DFT results

At the PBEsol level, the (100) surface of TaNbAsP [Imm2] (8.4 Å film) shows a mean NN distance of 2.481 Å, a slab thickness between the outermost nuclei of 6.989 Å and a smallest interatomic separation of 2.349 Å.
At the PET-OMat-S (machine-learned potential) level, IrPd2NiGe2 [P4/nmm] (remark: without LO-TO splitting) shows a highest optical phonon frequency at Γ of 276 cm^-1.
At the PBE+D3(BJ) level, a two-dimensional crystal of BiSbS2I2 [Pmc21] (1 monolayer) shows a mean NN distance of 2.753 Å, a distance between the outermost atomic planes of 11.17 Å, a lattice parameter a of 4.112 Å and a unit-cell edge length b of 8.728 Å.
Experiment gives PbS (Fm-3m) an ionisation energy of 5 eV (photoemission threshold). According to PBEsol, the (11-20) surface of PbS [P63mc] (8.2 Å film) has an IP of 4.49 eV.
At the PBEsol level, Sn2SSe [Pmn21] shows a calculated lowest direct bandgap of 0.920 eV.
According to PBEsol, the point defect v_Si (q = 0) in stishovite (SiO2) [P42/mnm] (24-atom supercell) (remark: doubtful: the moment doesn't fit the electron count, so bands are partly filled on this k-mesh) has a total spin magnetic moment of the cell of 3.072 Bohr magnetons and a largest atomic spin magnetic moment of 0.453 Bohr magnetons.
According to LDA, the point defect Te_Se in ordered InSe0.5S0.5 [R3m] (1 of 7 replaced) (remark: doubtful: it includes the strain energy of another functional's geometry) has a substitution energy E_sub of 0.52 eV.
According to HSE06@PBE, the (001) face of TaAlO4 [P2/c] (slab thickness = 7.3 Å) has an electron affinity (EA) of 2.99 eV.
According to optB88-vdW, a two-dimensional crystal of ordered PtS0.5Se1.5 [P2/m] (2-layer-thick film) (remark: doubtful) has a N(E) within ~0.2 eV of E_F of 0.141 states/eV per atom.
According to rVV10, Bi5SbTe9 [Cm] has an atomic volume of 35.8 Å³/atom.
At the LDA level, TiGe3O8 [Imm2] shows an atomic volume of 10.8 Å³/atom.
According to LDA, the (10-10) face of PbGaY [P-62m] (slab thickness = 19.9 Å) (remark: doubtful: it includes the strain energy of another functional's geometry) has a surface energy of 0.97 J/m².
At the HSEsol level, the (11-20) face of AlB2P3 [P3m1] (slab thickness = 6.8 Å) shows a calculated energy band gap of 1.40 eV.
According to PBE, the point defect C_N (site 3 of 3) in gamma-P3N5 (1 of 20 replaced) has a total spin magnetic moment of the cell of 1 Bohr magnetons and a largest atomic spin magnetic moment of 0.573 Bohr magnetons.
At the SevenNet-0 (machine-learned potential) level, NiCoFe [I4mm] (remark: doubtful: it relaxed to a cell whose proportions differ from the given one's by over 8%) shows an enthalpy of formation of 0.02 eV atom⁻¹.
In the lab, CuLiO (I4/mmm) shows a volume of 11.50 Å³/atom (diffraction). According to r2SCAN, CuLiO [I4/mmm] has an atomic volume of 11.2 Å³/atom.
At the PBEsol level, a (111)-oriented film of CoSi2 (~12 Å thick, outermost Si replaced by Ta) shows a mean NN distance of 2.310 Å, a distance between the outermost atomic planes of 11.13 Å and a distance from a substituted site to the nearest host atom in the film of 2.372 Å.
Measurements on La4Se3O4 (Amm2) find a = 8.579 Å (single crystal, single-crystal X-ray diffraction, on the paper's own axes). At the PBEsol level, La4Se3O4 [Amm2] shows a lattice parameter a of 8.409 Å, a unit-cell edge length b of 4.074 Å and a lattice constant c of 13.10 Å.
At the PBE level, the point defect v_N (q = 0) (site 1 of 4) in GeSi2N4 [Cc] (28-atom supercell) shows a total spin magnetic moment of the cell of 1 Bohr magnetons and a largest atomic spin magnetic moment of 0.137 Bohr magnetons.
At the r2SCAN level, GaBAs2 [P-4m2] shows a calculated energy band gap of 0.75 eV.
At the PBE+D3(BJ) level, ordered ZrBr1.5Cl2.5 [P1] shows an enthalpy of formation of -1.84 eV atom⁻¹.
According to PBEsol, the point defect Ca_Sr (q = 0) in CaSrPBr [P4/mmm] (32-atom supercell) has an average outward movement of the atoms coordinating the defect site of -0.058 Å and a largest displacement of a host atom of 0.058 Å.
According to PBE, the (001) face of BiSn [Cmce] (slab thickness = 13.0 Å) has a calculated energy band gap of 0.00 eV.
At the PET-OMat-S (machine-learned potential) level, the (110) surface of YCu [Pm-3m] (12.1 Å film) shows a surface energy of 0.91 J/m².
At the MACE-MPA-0 (machine-learned potential) level, FeMnV2 [P4/mmm] shows an isotropic shear modulus μ (Hill approximation) of 95.22 GPa, a modulus of elasticity (Hill average) of 248.3 GPa, an elastic stiffness coefficient c11 of 345.7 GPa, an elastic stiffness coefficient c12 of 139.1 GPa, an elastic stiffness coefficient c13 of 143.3 GPa and an elastic stiffness coefficient c33 of 354.3 GPa.
According to r2SCAN, GeSi5C6 [P3m1] has a lattice parameter a of 3.102 Å and a lattice constant c of 15.24 Å.
According to LDA, GeBi2Sb2Te7 [P3m1] (remark: doubtful: it includes the strain energy of another functional's geometry) has an enthalpy of formation of -0.13 eV atom⁻¹.
According to PBE+D3(BJ), the (11-20) face of Cd3SSeTe [P3m1] (slab thickness = 4.4 Å) (remark: doubtful: it includes the strain energy of another functional's geometry) has a surface energy of 0.42 J/m².
According to r2SCAN, B4P2AsBi [Pmm2] has an atomic volume of 14.0 Å³/atom.
According to PBE+D3(BJ), the point defect v_Te (q = 0) (next to 3 Bi and 3 Sb) in BiSbTe3 [R3m] (35-atom cell, μ_i = μ_i(pure element)) (remark: doubtful) has a ΔE_f of 1.85 eV.
According to PET-OMat-S+D3(BJ) (machine-learned potential), Bi substituting for Mn in Rb2MnS2 [Ibam] (1 in 6) (remark: not the ground state) has a substitution energy E_sub of 1.96 eV.
At the PBE level, the (100) face of PdTiSi2 [Pmn21] (slab thickness = 7.8 Å) shows a N(E) within ~0.2 eV of E_F of 0.545 states/eV per atom.